With hybrid DFT (HSE06), we obtain for SnSiO4 [Cmmm] (-1.5% biaxial strain in the (001) plane) a computed direct band gap of 4.388 eV. Calculations on LuScSe2 [R3m, No. 160] with PET-MAD-S 1.6 (machine-learned potential) yield a shear modulus (VRH average) of 49.06 GPa, a Hill-averaged Young's modulus of 123.7 GPa, a C11 of 138.9 GPa, a C12 of 46.49 GPa, a C13 of 66.07 GPa and a C33 of 142.1 GPa. With hybrid DFT (HSE06), we obtain for CdHgZn2Te4 [P-42m, No. 111] a largest normal-mode wavenumber at the simulation cell's Brillouin-zone center of 167.2 cm-1. Calculations on NiCu2In [P4/mmm] with DFT-LDA (remark: without LO-TO splitting) yield a highest-frequency Γ mode without LO–TO splitting of 241 cm-1. With AM05, we obtain for Sc2TiMnAu8 [I4/mmm, No. 139] a magnetization M of 0.37 μB per atom. Calculations on MgZn2S2Se [I-4m2, No. 119] ([110], [001] shear strain component = +0.75%) with DFT (r2SCAN) yield a strain-induced change in total energy of 0.128 meV atom⁻¹ and a σ_shear of 0.273 GPa. Calculations on Cd4ZnSTe4 [R3m, No. 160] ((11-20) plane strained biaxially by -1.5%, remaining dimensions unchanged) with hybrid DFT (HSE06) (remark: without LO-TO splitting) yield a highest-frequency Γ mode without LO–TO splitting of 281 cm-1. Calculations on Cd2SiGePAs3 [P1] with DFT (PBEsol) yield a lowest ω_opt(Γ) (< 0 if imaginary) of 46.67 cm-1. Calculations on Zr2SnS5Se [P3m1, No. 156] (pressure: 3 GPa) with rVV10 yield a lowest ω_opt(Γ) (< 0 if imaginary) of 33.22 cm-1. With HISS, we obtain for Fe6SnGe [P4/mmm, No. 123] (lattice parameters set to Fe6GaGe values) a computed band-gap energy of 0.00 eV. Calculations on LaRuGe [P4/nmm, No. 129] with vdW-DF3-opt1 yield a volume per atom of 21.5 A^3/atom. With DFT (r2SCAN), we obtain for NbMoSi4C6 [P3m1, No. 156] a crystallographic density D_x of 4.526 g/cm³, a mean nearest-neighbour distance of 1.920 Å, an a of 3.127 Å, a cell parameter along the c axis of 16.18 Å and a Nb-site bond length averaged over the 4 nearest neighbours of 2.078 Å. When Li3Sb (P63/mmc) is measured, the volume is 19.88 Å³/atom (diffraction). With SevenNet-l3i5 (machine-learned potential), we obtain for hexagonal lithium antimonide a volume per atom of 20.0 A^3/atom. With MS2, we obtain for V3B4 [Immm, No. 71] (lattice parameters set to Mo3B4 values) a density of electronic states g(E) within roughly 0.2 eV on either side of the Fermi level of 0.475 states/eV per atom. With DFT (PBEsol), we obtain for Cd7STe6 [R-3m, No. 166] a lowest ω_opt(Γ) (< 0 if imaginary) of -31.13 cm-1. Calculations on LuTi2Ga4 [I4/mmm] (+3.6% uniaxial strain along [001]) with DFT-LDA yield a density of electronic states g(E) within roughly 0.2 eV on either side of the Fermi level of 0.884 states/eV per atom.